Simulation summary

Within r2SCAN, rhombohedral zinc zirconate in #161 is found to have a conduction-band effective mass of 0.51 m_e. monoclinic NiPt2Co in #10 (+2.4% equibiaxial strain in (001), other strain components zero) was studied in EAM (force field), where its min. optical phonon freq. at Γ (imag. as negative) equals 74.96 cm⁻¹. orthorhombic ZnSr2Si in #38 was studied in HSE06, where its calculated band gap equals 0.00 eV. Within LDA, tetragonal strontium thioaluminate in #97 ((110) biaxial strain, ε = +1.6%) is found to have a calculated smallest valence-to-conduction band gap at the same k-point of 3.618 eV. zinc-blende cadmium sulphide ((111) biaxial strain, ε = +3%) was studied in r2SCAN (remark: without LO-TO splitting), where its highest phonon wavenumber at q = 0 (without LO–TO splitting) equals 218 cm⁻¹. In experiments on CdS (F-43m), the highest zone-centre phonon is 246 cm⁻¹ (film, 4.1 nm, 100 K, in situ resonant Raman). Within HSE06, orthorhombic scandium(III) selenide in #62 is found to have a calculated band gap of 0.92 eV. Measurements on Sc2Se3 (Fddd) find a band gap of 2.13 eV. Within SCAN+rVV10, tetragonal yttrium oxyfluoride is found to have a calculated band gap of 5.46 eV. Experimentally, YOF (R-3m) has a band gap of 7.2 eV (powder). Within PBEsol, monoclinic Ga3InSbAs3 in #6 is found to have a ΘD (elastic) of 268.8 K. Within HSE06, cubic iron monosilicide in #221 ((111) biaxial strain, ε = +1%) is found to have a volume per atom of 10.1 A^3/atom. tetragonal IrCoLuGe2 in #119 ((001) biaxial strain, ε = -1.5%) was studied in HSE06, where its electronic density of states near the Fermi level (within about 0.2 eV) equals 0.224 states/eV per atom, its energy relative to the unstrained structure equals 6.665 meV atom⁻¹ and its average of the two in-plane principal stresses (tension taken as positive) equals -4.410 GPa. Within PBEsol, hexagonal In2CuIrMg4 in #187 is found to have a min. optical phonon freq. at Γ (imag. as negative) of 62.03 cm⁻¹. monoclinic Zn2HgCd3Te5Se in #8 was studied in r2SCAN, where its E_form equals -0.52 eV atom⁻¹. Within PBEsol, rhombohedral CdB2SiO6 in #148 is found to have a static dielectric constant of 9.4. Within PBEsol, orthorhombic MoHfGe in #62 (+0.5% strain applied along the [010] axis) is found to have a min. optical phonon freq. at Γ (imag. as negative) of 83.42 cm⁻¹. Within PBEsol, orthorhombic HgMgTe2 in #31 is found to have a min. optical phonon freq. at Γ (imag. as negative) of 21.85 cm⁻¹. white phosphorus in #2 (under 0.5 GPa) was studied in HSE06+D3(BJ), where its calculated smallest valence-to-conduction band gap at the same k-point equals 3.192 eV. Measurements on P (fibrous red phosphorus, P-1) at ambient pressure find a band gap of 1.9 eV. cubic RhMnTiGe in #216 was studied in HISS, where its calculated band gap equals 1.25 eV. Within PET-OMat-S (machine-learned potential), wurtzite SiGe (strained +3.6% in shear between [11-20] and [0001]) is found to have a min. optical phonon freq. at Γ (imag. as negative) of 72.72 cm⁻¹. monoclinic Al2Ag2Mg in #12 (under 3 GPa) was studied in SCAN+rVV10, where its electronic density of states near the Fermi level (within about 0.2 eV) equals 0.248 states/eV per atom. rhombohedral ZnCd2MgSe4 in #160 was studied in WC, where its E_form equals -0.73 eV atom⁻¹. Within r2SCAN, cubic Cr4MnCaSe8 in #216 (+0.5% strain applied along the [111] axis) is found to have a volume per atom of 23.0 A^3/atom. orthorhombic calcium trisulfide in #41 was studied in r2SCAN, where its conduction-band effective mass equals 0.74 m_e. Within GW (G0W0@PBE), CaMg2Sb2 in P-3m1 (at 6 GPa) is found to have a calculated band gap of 1.21 eV. Ag3SbO4 in P-43n (-2% uniaxial strain along [110]) was studied in LAK, where its electronic density of states near the Fermi level (within about 0.4 eV) equals 0.365 states/eV per atom.